Computed values

evGW0@r²SCAN run on NaAg3SiSe4 (P-43m) finished: calculated lowest direct bandgap = 1.935 eV
HISS run on BaRu2GeAs (I4mm) finished: average volume per atom = 20.7 Å³ per atom
PET-OMat-S+D3(BJ) (machine-learned potential) run on Zn2BeSeTe2 (P3m1) finished: min. optical phonon freq. at Γ (imag. as negative) = 36.79 cm^-1
r²SCAN run on NbV2Zr3N6 (P3m1) finished: D_calc = 7.137 g/cm^3, mean NN distance = 2.179 angstrom, a = 3.145 angstrom, c lattice constant = 15.00 angstrom, mean bond length between the V site and its 6 nearest neighbours = 2.140 angstrom
WC run on InGaAgLa (F-43m) (remark: doubtful: it includes the strain energy of another functional's geometry) finished: E_form = -0.41 eV per atom
PET-OMat-S (machine-learned potential) run on InB3N4 (P-43m) finished: average volume per atom = 8.2 Å³ per atom
GGA-PBEsol run on SrRbCO3F (P-6m2), under biaxial strain of +2% in the (10-10) plane finished: average volume per atom = 16.8 Å³ per atom [experiment: unstrained SrRbCO3F (P-6m2): volume 16.65 Å³/atom (293 K, diffraction)]
HSE06 run on RbKHgP (P63mc) (remark: without LO-TO splitting) finished: highest-frequency Γ mode without LO–TO splitting = 142 cm^-1